Relaxed structures from a DFT study of As on Si's site in Si3N4 (P31c)

They can include metastable forms and reference structures, such as a clean host or a free molecule. Learned potentials proposed many of the starting structures, and made any amorphous part.

A periodic cell (AsN96Si71, charge -3), relaxed in r2SCAN:
168
Lattice="0 13.4278 0 11.6288 6.7139 0 -3.8763 6.7139 -11.2395" pbc="T T T"
Si -2.282 10.509 -11.222
Si 1.585 17.25 -11.224
Si -0.195 19.58 -11.227
Si 7.488 19.659 -11.151
Si 2.538 23.604 -11.231
Si 5.451 23.978 -11.237
N 5.317 13.453 -11.057
N -2.598 8.818 -11.009
N 1.272 11.342 -11.007
N -2.466 13.528 -10.951
N 1.205 15.563 -11.014
N -2.622 18.01 -11.026
N 5.094 18.175 -11.05
N 1.434 20.126 -11.018
N 5.067 22.295 -11.019
N 2.727 9.368 -9.694
N -1.634 11.126 -9.691
N 2.863 13.138 -9.708
N -1.155 16.058 -9.708
N 2.162 17.837 -9.682
N -1.004 19.813 -9.695
N 6.064 24.575 -9.716
Si 1.331 12.325 -9.587
Si -1.635 12.86 -9.586
Si 6.142 12.914 -9.618
N 0.005 13.438 -9.576
N 7.787 13.416 -9.611
Si 0.315 15.137 -9.591
Si 8.019 15.165 -9.609
N 6.587 15.907 -9.576
Si -2.551 19.022 -9.61
Si 5.182 18.997 -9.65
Si 2.26 19.574 -9.591
N 6.688 19.915 -9.646
Si 4.187 21.851 -9.585
N 3.861 20.18 -9.539
N 0.021 8.955 -8.733
N 3.869 15.677 -8.711
N 7.746 22.405 -8.728
Si 5.486 16.328 -8.472
Si -0.224 7.268 -8.422
Si 1.581 9.616 -8.424
Si -1.341 9.986 -8.432
Si 3.671 13.997 -8.43
Si -2.308 16.329 -8.443
Si 2.537 16.709 -8.418
Si 7.524 20.718 -8.402
Si 6.392 23.447 -8.436
N -2.581 8.812 -8.224
N 1.219 11.304 -8.201
N 5.288 13.421 -8.203
N -2.462 13.455 -8.191
N 1.241 15.553 -8.209
N -2.664 18.012 -8.221
N 5.073 18.022 -8.212
N 1.416 20.161 -8.199
N 5.117 22.288 -8.199
N -1.028 7.025 -6.885
N 2.185 9.026 -6.891
N -1.16 10.808 -6.889
N 6.588 10.825 -6.897
N 2.838 13.723 -6.907
N -1.686 15.748 -6.923
N 2.711 17.536 -6.881
N 6.724 20.48 -6.868
Si 2.24 7.289 -6.779
Si 0.308 11.729 -6.784
Si 8.058 11.751 -6.812
N -0.004 13.431 -6.781
N 7.741 13.448 -6.805
Si -1.635 14.013 -6.779
Si 6.106 14.038 -6.798
Si 1.318 14.551 -6.8
Si 9.064 14.564 -6.805
N 5.983 15.756 -6.834
Si 4.197 18.446 -6.8
N 3.872 20.153 -6.76
Si 5.184 21.279 -6.785
N 3.866 11.184 -5.956
N 0.009 17.919 -5.938
N 7.735 17.906 -5.926
Si -1.346 16.885 -5.662
Si -0.234 6.171 -5.603
Si 2.523 10.153 -5.622
Si 5.44 10.55 -5.621
Si 3.651 12.871 -5.633
Si 6.37 16.872 -5.606
Si 1.573 17.247 -5.609
Si 9.309 17.25 -5.627
Si 7.519 19.593 -5.613
N 1.414 6.701 -5.381
N 5.075 8.861 -5.397
N 1.238 11.302 -5.402
N 9.006 11.338 -5.445
N 5.287 13.397 -5.416
N 1.199 15.56 -5.424
N 8.949 15.568 -5.408
N 5.109 18.05 -5.391
N 9.166 20.113 -5.399
N -1.178 16.017 -4.18
N -1.062 6.417 -4.079
N 2.713 9.335 -4.089
N 6.029 11.124 -4.088
N 2.85 13.095 -4.103
N 6.593 16.081 -4.062
N 2.173 17.82 -4.07
N 9.925 17.809 -4.089
N 6.717 19.835 -4.082
Si 2.237 6.127 -3.959
N 3.865 6.722 -3.957
Si 4.191 8.423 -3.967
Si 1.313 12.297 -3.979
Si 9.014 12.314 -4.001
Si 6.094 12.863 -3.976
N -0.03 13.385 -4
N 7.72 13.455 -4.02
Si 0.299 15.077 -4.011
Si 8.05 15.144 -3.982
Si 5.186 19.029 -3.97
Si 9.971 19.543 -3.966
N 0 8.936 -3.127
N 7.724 8.921 -3.147
N 3.873 15.703 -3.118
Si 9.288 9.614 -2.877
Si -0.243 7.247 -2.783
Si 7.532 7.247 -2.8
Si 1.567 9.596 -2.812
Si 6.421 10.012 -2.8
Si 3.6 14.019 -2.819
Si 5.436 16.34 -2.794
Si 2.452 16.684 -2.756
Si 10.275 16.686 -2.812
N 8.718 11.269 -2.705
N 1.415 15.26 -2.718
N 1.412 6.722 -2.565
N 5.118 8.841 -2.588
N 1.202 11.28 -2.597
N 5.265 13.482 -2.606
N 8.993 15.542 -2.597
N 5.11 18.035 -2.578
N 9.156 20.117 -2.575
As -0.202 3.942 -1.826
N 10.154 9.037 -1.541
N 6.713 7.025 -1.274
N 2.195 9.031 -1.287
N 6.567 10.809 -1.264
N 2.876 13.697 -1.257
N 6.046 15.767 -1.259
N 10.476 17.501 -1.279
N 2.797 4.054 -1.234
Si 4.212 5.018 -1.154
Si 10.053 7.377 -1.203
Si 5.186 7.848 -1.167
Si 0.313 11.714 -1.164
N 0.016 13.398 -1.157
N 7.717 13.463 -1.229
N 10.596 13.777 -1.245
Si 6.107 14.024 -1.184
Si 9.039 14.549 -1.163
N 3.869 6.719 -1.15
Si 2.232 7.296 -1.132
Si 8.074 11.725 -1.132
Si 1.343 14.506 -1.148
N 3.886 11.181 -0.301
N 7.763 17.927 -0.314
N 0.126 4.62 -0.173
Si 7.557 6.194 -0.004
Si 2.536 10.153 -0.006

A periodic cell (AsN48Si35, charge -2, atomic moments summing to 0.6 μB), relaxed in r2SCAN with forces of up to 0.34 eV/Å left:
84
Lattice="3.8763 -6.7139 5.6197 -7.7525 0 5.6197 -3.8763 -6.7139 -5.6197" pbc="T T T"
N -3.871 -6.696 -3.997
N -2.857 -8.873 -2.671
N -2.586 -4.605 -2.57
N -6.357 -6.714 -2.549
N -1.58 -11.076 -1.5
N -5.065 -9.323 -1.244
N -3.916 -6.662 -1.201
N -8.771 -6.415 -1.238
N -1.029 -6.387 -1.223
Si -5.529 -6.093 -1.15
N -5.649 -4.369 -1.197
N -1.158 -2.614 -1.233
Si -3.57 -8.395 -1.122
Si -2.584 -5.582 -1.148
Si -6.178 -9.593 0.036
Si -7.968 -7.254 0.043
Si -5.248 -3.245 0.021
Si -2.322 -2.871 0.03
Si -0.258 -7.212 0.112
N -2.643 -8.659 0.183
N -2.686 -4.56 0.245
N -6.334 -6.722 0.258
N -5.59 -9.022 1.581
Si -2.586 -7.855 1.602
Si -10.352 -7.821 1.636
N -8.79 -7.033 1.576
N -1.068 -6.975 1.607
N -5.038 -4.046 1.56
N -1.729 -2.273 1.554
Si 0.26 -11.677 1.669
N -1.163 -10.917 1.673
Si -5.51 -7.279 1.681
N -3.907 -6.674 1.713
Si -3.583 -4.996 1.672
Si -1.631 -0.512 1.66
N -3.867 -11.186 2.53
N -7.742 -4.472 2.525
N -0.089 -4.496 2.486
Si 1.458 -3.843 2.717
Si -4.099 -12.858 2.843
Si -2.265 -10.522 2.79
Si -5.198 -10.164 2.838
Si -6.184 -3.798 2.821
Si -1.386 -3.395 2.84
Si -7.994 -6.158 2.856
Si -0.255 -6.17 2.864
Si -9.091 -3.441 2.86
N -6.444 -11.393 3.006
N -2.693 -8.829 3.034
N -6.56 -2.114 3.044
N -6.354 -6.704 3.08
N 1.39 -6.691 3.082
N -2.673 -4.559 3.064
As -8.164 -9.5 3.953
N -5.566 -4.38 4.338
N -5.009 -9.353 4.384
N -1.054 -6.379 4.391
Si -6.413 -12.302 4.498
Si -3.555 -8.403 4.454
N -3.9 -6.699 4.498
Si -5.531 -6.117 4.498
Si 2.268 -6.037 4.467
Si -2.589 -5.57 4.47
Si -7.455 -1.672 4.468
N -0.011 -8.923 5.322
N -3.87 -2.221 5.33
N -7.602 -8.848 5.509
Si -0.218 -7.232 5.647
Si -5.224 -3.247 5.598
Si -6.097 -9.62 5.722
N 1.417 -6.678 5.843
N -6.498 -2.092 5.822
N -6.475 -11.294 5.883
N -2.635 -8.785 5.86
N -6.348 -6.628 5.922
N -2.687 -4.564 5.858
N -5.074 -4.096 7.099
N -5.494 -9.001 7.222
N -1.027 -7.01 7.183
Si -2.566 -7.808 7.282
Si -5.524 -7.261 7.311
N -3.892 -6.696 7.298
Si -3.583 -5.007 7.271
N -3.873 -6.689 10.098

A periodic cell (AsN48Si35, charge -5), relaxed in r2SCAN with forces of up to 0.16 eV/Å left:
84
Lattice="3.8763 -6.7139 5.6197 -7.7525 0 5.6197 -3.8763 -6.7139 -5.6197" pbc="T T T"
N -3.935 -6.688 -4.001
N -2.917 -8.802 -2.644
N -6.423 -6.667 -2.564
N -2.651 -4.61 -2.582
N -1.636 -11.267 -1.307
N -1.168 -2.679 -1.253
N -5.066 -9.29 -1.248
N -3.959 -6.624 -1.189
N -8.816 -6.426 -1.242
N -1.049 -6.312 -1.16
Si -5.574 -6.066 -1.168
Si -2.604 -5.559 -1.151
N -5.721 -4.352 -1.179
Si -3.574 -8.354 -1.098
Si -6.161 -9.577 0.033
Si -8 -7.238 0.035
Si -5.26 -3.267 0.04
Si -2.321 -2.865 0.032
Si -0.267 -7.235 0.093
N -2.641 -8.603 0.199
N -6.354 -6.702 0.243
N -2.699 -4.539 0.245
N -5.477 -8.961 1.499
N -8.892 -6.959 1.488
Si -10.407 -7.811 1.626
Si -2.541 -7.822 1.617
Si -5.441 -7.23 1.635
N -1.012 -6.961 1.623
N -5.025 -4.055 1.578
N -1.712 -2.29 1.561
Si 0.186 -11.662 1.651
N -1.222 -10.889 1.744
N -3.843 -6.63 1.707
Si -3.539 -4.961 1.693
Si -1.678 -0.532 1.677
N -7.771 -4.597 2.547
N -3.992 -11.094 2.578
N 0.097 -4.444 2.557
Si -4.188 -12.774 2.839
Si -2.368 -10.491 2.804
Si -6.223 -3.917 2.828
Si -9.096 -3.529 2.825
Si -1.225 -3.397 2.835
Si -5.454 -10.042 2.908
Si -7.964 -6.454 2.917
Si -0.16 -6.113 2.86
N -6.456 -11.52 2.986
N -6.184 -6.533 3.015
Si 1.804 -3.692 2.989
N -6.579 -2.198 3.032
N -2.679 -8.783 3.058
N 1.381 -6.858 3.078
N -2.573 -4.55 3.054
As -7.807 -8.958 3.399
N -1.013 -6.379 4.386
N -5.539 -4.366 4.367
Si -6.503 -12.345 4.497
N -4.972 -9.348 4.457
Si -3.55 -8.395 4.476
N -3.843 -6.676 4.516
Si -5.474 -6.093 4.516
Si 2.228 -6.149 4.453
Si -2.527 -5.552 4.468
Si -7.458 -1.758 4.463
N -0.029 -8.951 5.331
N -7.625 -8.816 5.288
N -3.877 -2.219 5.378
Si -6.198 -9.621 5.676
Si -0.239 -7.262 5.654
Si -5.227 -3.27 5.658
N -6.524 -2.141 5.842
N -6.557 -11.302 5.857
N -2.621 -8.793 5.875
N 1.395 -6.787 5.852
N -6.326 -6.646 5.902
N -2.656 -4.56 5.864
N -5.049 -4.162 7.101
N -5.551 -9.071 7.195
N -1.052 -7.017 7.186
Si -2.574 -7.848 7.307
Si -5.541 -7.328 7.292
N -3.905 -6.76 7.286
Si -3.595 -5.061 7.262
N -3.896 -6.803 10.102

A periodic cell (AsN96Si71, charge -5), relaxed in r2SCAN with forces of up to 0.13 eV/Å left:
168
Lattice="0 13.4278 0 11.6288 6.7139 0 -3.8763 6.7139 -11.2395" pbc="T T T"
Si -2.315 10.52 -11.211
Si 7.503 19.61 -11.176
Si 2.517 23.584 -11.236
N -2.634 8.826 -11.021
N 1.261 11.33 -11.001
N 5.311 13.335 -11.032
N -2.446 13.522 -10.969
N 1.217 15.565 -11.015
N -2.624 17.991 -11.021
N 5.076 18.178 -11.041
N 1.417 20.131 -11.022
N 5.05 22.284 -11.009
N 2.712 9.352 -9.695
N -1.701 11.127 -9.679
N 2.856 13.124 -9.706
N -1.144 16.058 -9.7
N 2.156 17.835 -9.69
N -1.02 19.813 -9.709
N 6.069 24.533 -9.707
Si 1.328 12.317 -9.59
Si -1.639 12.866 -9.595
Si 6.136 12.865 -9.606
N 0.005 13.43 -9.573
N 7.771 13.405 -9.608
Si 0.322 15.131 -9.598
Si 7.995 15.16 -9.622
Si -2.563 19.014 -9.619
Si 5.187 18.982 -9.643
Si 2.257 19.571 -9.604
N 6.732 19.839 -9.639
Si 4.177 21.843 -9.585
N 6.59 15.931 -9.537
N 3.861 20.172 -9.532
N 0.006 8.958 -8.747
N 3.864 15.664 -8.71
N 7.753 22.376 -8.724
Si 5.474 16.326 -8.452
Si -0.236 7.268 -8.442
Si 1.567 9.612 -8.43
Si -1.365 9.976 -8.433
Si 3.668 13.984 -8.432
Si -2.303 16.314 -8.438
Si 2.535 16.704 -8.432
Si 7.536 20.686 -8.401
Si 6.397 23.413 -8.435
N -2.591 8.792 -8.232
N 1.207 11.298 -8.205
N 5.283 13.404 -8.198
N -2.447 13.45 -8.187
N 1.241 15.545 -8.21
N -2.669 17.999 -8.228
N 5.063 18.016 -8.2
N 1.409 20.167 -8.218
N 5.119 22.263 -8.2
N -1.037 7.012 -6.915
N 2.187 9.028 -6.905
N -1.162 10.793 -6.893
N 6.582 10.813 -6.909
N 2.836 13.712 -6.909
N -1.684 15.739 -6.917
N 2.703 17.537 -6.908
N 6.731 20.462 -6.866
Si 2.234 7.292 -6.796
Si 0.307 11.719 -6.781
Si 8.055 11.73 -6.813
N 0.004 13.425 -6.779
N 7.73 13.428 -6.805
Si -1.628 14.005 -6.767
Si 6.095 14.024 -6.79
Si 9.053 14.545 -6.808
Si 1.323 14.552 -6.791
N 5.96 15.742 -6.816
Si 4.19 18.443 -6.79
N 3.866 20.15 -6.763
Si 5.19 21.266 -6.778
N 3.867 11.181 -5.951
N -0.002 17.907 -5.906
N 7.737 17.89 -5.911
Si -0.251 6.175 -5.613
Si 2.531 10.139 -5.617
Si 5.449 10.555 -5.617
Si 3.633 12.865 -5.621
Si -1.361 16.854 -5.621
Si 6.365 16.862 -5.594
Si 9.311 17.225 -5.62
Si 1.586 17.254 -5.616
Si 7.529 19.582 -5.598
N 1.405 6.714 -5.409
N 5.092 8.869 -5.408
N 1.245 11.285 -5.41
N 8.979 11.305 -5.442
N 5.267 13.391 -5.412
N 1.22 15.556 -5.412
N 8.913 15.551 -5.418
N 5.129 18.064 -5.395
N 9.186 20.068 -5.404
N -1.153 6.479 -4.173
N -1.183 15.941 -4.191
N 2.311 17.875 -4.174
N 2.737 9.327 -4.093
N 6.038 11.123 -4.086
N 2.827 13.095 -4.091
N 6.555 16.068 -4.051
N 9.974 17.745 -4.102
N 6.742 19.857 -4.076
Si 2.307 6.173 -4.009
N 3.928 6.751 -3.99
Si 4.234 8.444 -3.958
Si 1.307 12.254 -3.964
Si 8.978 12.314 -4.017
Si 6.063 12.859 -3.965
N -0.021 13.35 -3.999
N 7.676 13.452 -4.023
Si 0.282 15.055 -4.007
Si 8.024 15.135 -3.973
Si 5.219 19.044 -3.965
Si 9.982 19.482 -3.961
N -0.008 8.801 -3.1
N 7.847 8.961 -3.121
N 3.775 15.745 -3.1
Si 7.601 7.297 -2.804
Si 1.542 9.482 -2.818
Si 6.532 10.007 -2.808
Si 3.554 14.061 -2.811
Si 5.362 16.337 -2.802
Si 10.312 16.592 -2.82
Si -0.203 6.944 -2.736
Si 9.557 9.711 -2.679
N 8.717 11.317 -2.675
N 1.317 15.312 -2.671
Si 2.284 16.808 -2.747
N 1.586 6.877 -2.631
N 5.184 8.849 -2.595
N 1.185 11.198 -2.614
N 5.224 13.505 -2.61
N 8.96 15.534 -2.592
N 5.104 18.042 -2.578
N 9.137 19.97 -2.579
As -0.039 4.455 -2.275
N 6.751 7.027 -1.274
N 9.997 8.866 -1.345
N 2.23 9.042 -1.266
N 6.565 10.829 -1.267
N 2.827 13.701 -1.258
N 5.997 15.767 -1.265
N 10.48 17.439 -1.28
N 2.793 4.054 -1.194
Si 4.203 5.015 -1.154
Si 9.998 7.268 -1.204
Si 5.235 7.851 -1.176
Si 0.312 11.656 -1.178
N -0.002 13.327 -1.161
N 7.692 13.481 -1.214
N 10.589 13.806 -1.188
Si 6.084 14.031 -1.191
Si 1.264 14.5 -1.152
Si 9.039 14.548 -1.162
N 3.92 6.726 -1.135
Si 2.291 7.318 -1.132
Si 8.064 11.747 -1.122
N 0.145 4.612 -0.388
N 3.886 11.189 -0.297
N 7.744 17.892 -0.309
Si 7.549 6.159 -0.007
Si 2.545 10.156 0
Si 5.461 10.54 0
Si 3.66 12.875 -0.006
Si 9.322 17.247 -0.003

A periodic cell (AsN48Si35, charge -4, net moment 1 μB), relaxed in HSE06:
84
Lattice="3.8763 -6.7139 5.6197 -7.7525 0 5.6197 -3.8763 -6.7139 -5.6197" pbc="T T T"
N -3.907 -6.703 -3.987
N -2.849 -8.85 -2.64
N -6.414 -6.668 -2.563
N -2.62 -4.613 -2.586
N -1.615 -11.226 -1.397
N -5.051 -9.31 -1.246
N -3.943 -6.647 -1.199
N -8.806 -6.436 -1.23
N -1.043 -6.338 -1.209
Si -5.559 -6.076 -1.169
Si -2.604 -5.568 -1.155
N -5.696 -4.358 -1.175
N -1.162 -2.66 -1.238
Si -3.55 -8.379 -1.106
Si -6.158 -9.584 0.039
Si -7.985 -7.245 0.039
Si -5.251 -3.259 0.039
Si -2.321 -2.863 0.038
Si -0.278 -7.233 0.081
N -2.624 -8.614 0.198
N -6.345 -6.709 0.246
N -2.699 -4.546 0.243
N -5.504 -8.98 1.524
N -8.847 -6.964 1.524
Si -10.372 -7.821 1.647
Si -2.563 -7.834 1.619
Si -5.473 -7.249 1.648
N -1.04 -6.965 1.604
N -5.029 -4.051 1.58
N -1.712 -2.285 1.565
Si 0.205 -11.672 1.653
N -1.212 -10.912 1.734
N -3.876 -6.644 1.717
Si -3.557 -4.975 1.687
Si -1.667 -0.52 1.675
N -7.755 -4.511 2.536
N 0.017 -4.475 2.524
N -3.969 -11.103 2.585
Si -4.182 -12.777 2.846
Si -2.347 -10.504 2.81
Si -6.197 -3.848 2.834
Si -9.108 -3.477 2.841
Si -1.291 -3.404 2.839
Si -5.419 -10.079 2.926
Si -7.995 -6.232 2.865
Si -0.206 -6.151 2.861
Si 1.619 -3.81 2.893
N -6.41 -11.565 2.971
N -6.28 -6.6 3.038
N -6.57 -2.157 3.045
N -2.668 -8.792 3.058
N 1.361 -6.836 3.081
N -2.608 -4.557 3.057
As -7.712 -9.052 3.467
N -1.038 -6.384 4.39
Si 2.229 -6.119 4.445
N -5.549 -4.372 4.361
Si -6.481 -12.35 4.501
N -4.94 -9.369 4.468
Si -3.536 -8.399 4.477
N -3.874 -6.686 4.507
Si -5.506 -6.106 4.513
Si -2.559 -5.561 4.472
Si -7.454 -1.729 4.478
N -0.02 -8.945 5.337
N -7.589 -8.808 5.293
N -3.866 -2.219 5.37
Si -5.213 -3.261 5.644
Si -6.164 -9.629 5.68
Si -0.237 -7.257 5.658
N 1.4 -6.761 5.846
N -6.498 -2.118 5.843
N -6.545 -11.302 5.859
N -2.606 -8.778 5.878
N -6.352 -6.628 5.912
N -2.69 -4.559 5.86
N -5.052 -4.117 7.123
N -5.554 -9.05 7.203
N -1.046 -7.008 7.186
Si -2.572 -7.821 7.304
Si -5.556 -7.311 7.294
N -3.921 -6.746 7.283
Si -3.598 -5.053 7.277
N -3.9 -6.776 10.11

A periodic cell (AsN48Si35, charge -5), relaxed in HSE06 with forces of up to 0.39 eV/Å left:
84
Lattice="3.8763 -6.7139 5.6197 -7.7525 0 5.6197 -3.8763 -6.7139 -5.6197" pbc="T T T"
N -3.938 -6.689 -4.003
N -2.918 -8.805 -2.64
N -6.428 -6.663 -2.568
N -2.648 -4.61 -2.585
N -1.635 -11.27 -1.31
N -1.168 -2.678 -1.254
N -5.063 -9.287 -1.244
N -3.958 -6.618 -1.188
N -8.82 -6.434 -1.245
N -1.049 -6.314 -1.16
Si -5.576 -6.068 -1.17
Si -2.601 -5.555 -1.153
N -5.724 -4.355 -1.174
Si -3.575 -8.347 -1.096
Si -6.162 -9.572 0.035
Si -8.002 -7.241 0.033
Si -5.258 -3.269 0.042
Si -2.321 -2.857 0.03
Si -0.265 -7.234 0.094
N -2.64 -8.597 0.202
N -6.355 -6.707 0.241
N -2.702 -4.532 0.243
N -5.475 -8.957 1.499
N -8.895 -6.962 1.485
Si -10.41 -7.813 1.628
Si -2.543 -7.816 1.621
Si -5.445 -7.227 1.636
N -1.013 -6.955 1.621
N -5.027 -4.057 1.58
N -1.708 -2.294 1.561
Si 0.186 -11.665 1.652
N -1.227 -10.899 1.746
N -3.847 -6.627 1.707
Si -3.538 -4.958 1.694
Si -1.68 -0.536 1.677
N -3.994 -11.096 2.578
N -7.77 -4.603 2.555
N 0.105 -4.441 2.564
Si -4.192 -12.773 2.839
Si -2.371 -10.498 2.81
Si -6.225 -3.923 2.83
Si -9.09 -3.532 2.826
Si -1.216 -3.395 2.839
Si -5.451 -10.046 2.901
Si -7.972 -6.456 2.914
Si -0.162 -6.108 2.862
N -6.449 -11.524 2.986
N -6.192 -6.53 3.017
N -2.565 -4.547 3.05
Si 1.809 -3.689 2.987
N -6.586 -2.205 3.027
N -2.68 -8.787 3.054
N 1.377 -6.859 3.077
As -7.781 -8.946 3.417
N -4.979 -9.343 4.447
N -1.014 -6.377 4.387
N -5.537 -4.369 4.368
Si -6.501 -12.344 4.499
Si -3.55 -8.396 4.471
N -3.844 -6.676 4.516
Si 2.227 -6.155 4.45
Si -5.475 -6.096 4.518
Si -2.529 -5.551 4.464
Si -7.457 -1.758 4.461
N -0.031 -8.952 5.335
N -7.626 -8.815 5.294
N -3.878 -2.22 5.381
Si -6.197 -9.619 5.674
Si -0.245 -7.266 5.652
Si -5.225 -3.27 5.656
N 1.392 -6.797 5.849
N -6.519 -2.135 5.84
N -6.56 -11.299 5.858
N -2.618 -8.791 5.869
N -6.326 -6.649 5.904
N -2.663 -4.556 5.858
N -5.043 -4.16 7.101
N -5.548 -9.073 7.194
N -1.055 -7.016 7.184
Si -2.574 -7.85 7.305
Si -5.541 -7.33 7.294
N -3.904 -6.759 7.286
Si -3.589 -5.06 7.261
N -3.893 -6.801 10.1

A periodic cell (AsN48Si35, charge -4, net moment 1 μB), relaxed in DD-RSH-CAM with forces of up to 0.20 eV/Å left:
84
Lattice="3.8763 -6.7139 5.6197 -7.7525 0 5.6197 -3.8763 -6.7139 -5.6197" pbc="T T T"
N -3.904 -6.707 -3.99
N -2.853 -8.857 -2.644
N -6.408 -6.661 -2.568
N -2.607 -4.619 -2.589
N -1.624 -11.245 -1.415
N -5.055 -9.311 -1.247
N -3.942 -6.643 -1.205
N -8.805 -6.434 -1.228
N -1.041 -6.337 -1.208
Si -5.557 -6.074 -1.169
Si -2.602 -5.568 -1.156
N -5.695 -4.357 -1.165
N -1.162 -2.656 -1.235
Si -3.556 -8.374 -1.114
Si -6.161 -9.583 0.04
Si -7.986 -7.247 0.041
Si -5.251 -3.257 0.045
Si -2.323 -2.863 0.042
Si -0.273 -7.226 0.083
N -2.637 -8.592 0.192
N -6.343 -6.719 0.239
N -2.709 -4.544 0.239
N -5.513 -8.981 1.527
N -8.842 -6.966 1.528
Si -10.37 -7.823 1.647
Si -2.568 -7.83 1.615
Si -5.477 -7.249 1.647
N -1.041 -6.966 1.603
N -5.031 -4.048 1.584
N -1.712 -2.288 1.567
Si 0.21 -11.678 1.657
N -3.881 -6.642 1.715
Si -3.562 -4.976 1.685
Si -1.663 -0.523 1.672
N -1.203 -10.925 1.763
N 0.01 -4.478 2.532
N -3.965 -11.107 2.601
N -7.754 -4.504 2.55
Si -4.179 -12.78 2.85
Si -2.346 -10.506 2.822
Si -6.198 -3.843 2.837
Si -9.106 -3.474 2.845
Si -1.296 -3.408 2.841
Si -5.411 -10.083 2.926
Si -7.995 -6.221 2.866
Si -0.209 -6.154 2.86
Si 1.611 -3.818 2.887
N -6.407 -11.564 2.967
N -6.283 -6.591 3.033
N -6.578 -2.155 3.04
N -2.679 -8.795 3.052
N 1.36 -6.833 3.068
N -2.606 -4.566 3.052
As -7.706 -9.059 3.495
N -1.037 -6.387 4.39
Si 2.228 -6.131 4.436
N -5.55 -4.369 4.361
Si -6.482 -12.348 4.496
N -4.94 -9.365 4.467
Si -3.536 -8.398 4.474
N -3.874 -6.685 4.501
Si -5.504 -6.104 4.506
Si -2.559 -5.563 4.47
Si -7.453 -1.726 4.477
N -7.58 -8.799 5.306
N -0.02 -8.945 5.354
N -3.867 -2.219 5.38
Si -5.211 -3.26 5.645
Si -6.161 -9.627 5.681
Si -0.237 -7.259 5.661
N 1.403 -6.774 5.839
N -6.49 -2.112 5.838
N -6.553 -11.299 5.854
N -2.601 -8.77 5.872
N -6.343 -6.632 5.904
N -2.697 -4.558 5.854
N -5.051 -4.115 7.122
N -5.551 -9.05 7.203
N -1.046 -7.006 7.188
Si -2.572 -7.819 7.3
Si -5.552 -7.311 7.288
N -3.919 -6.743 7.28
Si -3.597 -5.051 7.276
N -3.899 -6.776 10.104

A periodic cell (AsN48Si35, charge -5), relaxed in DD-RSH-CAM with forces of up to 0.13 eV/Å left:
84
Lattice="3.8763 -6.7139 5.6197 -7.7525 0 5.6197 -3.8763 -6.7139 -5.6197" pbc="T T T"
N -3.931 -6.693 -4.005
N -2.922 -8.811 -2.647
N -6.423 -6.655 -2.571
N -2.635 -4.617 -2.586
N -1.642 -11.289 -1.325
N -1.17 -2.675 -1.25
N -5.068 -9.287 -1.247
N -3.96 -6.618 -1.195
N -8.82 -6.43 -1.24
N -1.051 -6.314 -1.16
Si -5.574 -6.064 -1.17
Si -2.603 -5.556 -1.152
N -5.723 -4.352 -1.166
Si -3.58 -8.345 -1.106
Si -6.164 -9.571 0.035
Si -8.003 -7.243 0.037
Si -5.256 -3.267 0.048
Si -2.323 -2.857 0.036
Si -0.262 -7.23 0.092
N -2.653 -8.58 0.194
N -6.353 -6.717 0.236
N -2.712 -4.529 0.238
N -5.485 -8.963 1.505
N -8.886 -6.966 1.495
Si -10.404 -7.816 1.626
Si -2.548 -7.814 1.615
Si -5.446 -7.23 1.635
N -1.015 -6.955 1.618
N -5.028 -4.055 1.584
N -1.708 -2.291 1.564
Si 0.192 -11.669 1.655
N -3.85 -6.626 1.706
Si -3.542 -4.959 1.691
Si -1.676 -0.533 1.675
N -1.218 -10.911 1.772
N -3.989 -11.097 2.598
N -7.769 -4.595 2.567
N 0.093 -4.444 2.568
Si -4.19 -12.773 2.845
Si -2.367 -10.497 2.82
Si -6.225 -3.919 2.833
Si -9.09 -3.527 2.829
Si -1.223 -3.398 2.839
Si -5.442 -10.046 2.911
Si -7.965 -6.446 2.921
Si -0.164 -6.111 2.86
N -6.444 -11.521 2.98
N -2.687 -8.787 3.049
N -6.188 -6.522 3.01
N -2.563 -4.559 3.046
Si 1.796 -3.7 2.986
N -6.593 -2.204 3.023
N 1.377 -6.858 3.064
As -7.805 -8.959 3.426
N -1.013 -6.38 4.387
Si 2.225 -6.167 4.44
N -5.536 -4.366 4.369
Si -6.503 -12.343 4.493
N -4.973 -9.339 4.454
Si -3.545 -8.393 4.471
N -3.842 -6.675 4.511
Si -5.471 -6.093 4.51
Si -2.526 -5.553 4.465
Si -7.457 -1.757 4.46
N -7.621 -8.808 5.294
N -0.031 -8.951 5.353
N -3.877 -2.218 5.388
Si -6.198 -9.617 5.673
Si -0.243 -7.266 5.657
Si -5.219 -3.27 5.658
N 1.397 -6.809 5.842
N -6.511 -2.132 5.833
N -6.569 -11.296 5.85
N -2.608 -8.782 5.867
N -6.322 -6.653 5.893
N -2.669 -4.554 5.855
N -5.044 -4.155 7.104
N -5.545 -9.073 7.191
N -1.054 -7.012 7.188
Si -2.575 -7.845 7.304
Si -5.539 -7.33 7.285
N -3.904 -6.756 7.282
Si -3.592 -5.057 7.262
N -3.893 -6.803 10.094
